Simulation summary

| Formula | Space group | System | Method | Remark | Result | observed |
|---|---|---|---|---|---|---|
| Ta6NbMn6C8 | P6/m | - | DFT-PBE | - | largest spin moment on one atom 1.100 μB | - |
| BaCo4P12 | #204 | - | DFT-PBE | - | largest spin moment on one atom 0.000 μB | - |
| V2S3Se | - | two-dimensional (2D) nanosheet | HSEsol | - | largest spin moment on one atom 1.155 μB | - |
| SrTi2ZrO6 | #123 | - | DFT-r2SCAN | doubtful | largest spin moment on one atom 0.014 μB | - |
| wolframite-type MnWO4 | - | ferromagnetic (100) planes stacked antiferromagnetically | PBE+U | - | largest spin moment on one atom 4.641 μB; energy relative to the ferromagnetic start -8.53 meV per Mn atom | MnWO4 (P2/c): ordered moment = 4.42 μB (for Mn) |
| RbCaMn4Sb4 | #123 | - | DFT-PBE | - | largest spin moment on one atom 3.530 μB | - |
| Mn6IrCoN2 | Fm-3m | - | DFT-PBE | doubtful | largest spin moment on one atom 2.009 μB | - |
| MnB2O4F | #145 | - | PBE+U | - | largest spin moment on one atom 3.920 μB | - |
| MgVCrO4 | #15 | - | DFT-r2SCAN | - | largest spin moment on one atom 2.840 μB | - |
| Ba3Cr8Bi4 | #186 | - | DFT-PBE | - | largest spin moment on one atom 3.850 μB | - |
| CdMnTi2O6 | #146 | - | DFT-PBE | - | largest spin moment on one atom 4.006 μB | - |
| TiVS4 | - | two-dimensional (2D) nanosheet | DFT-PBE | doubtful | largest spin moment on one atom 0.324 μB | - |
| 2H-BaMnO3 | #194 | FM spin arrangement | LAK | - | largest spin moment on one atom 2.860 μB | BaMnO3 (P63/mmc): ordered moment = 1.31 μB (for Mn, 1.7 K, neutron powder diffraction) |
| Sr2Mn7F18 | P-1 | - | DFT-r2SCAN | - | largest spin moment on one atom 4.620 μB | - |
| MgCu4O5 | #186 | - | DFT-PBEsol | - | largest spin moment on one atom 0.094 μB | - |
| LiMnAlF6 | #150 | - | DFT-r2SCAN | - | largest spin moment on one atom 4.650 μB | - |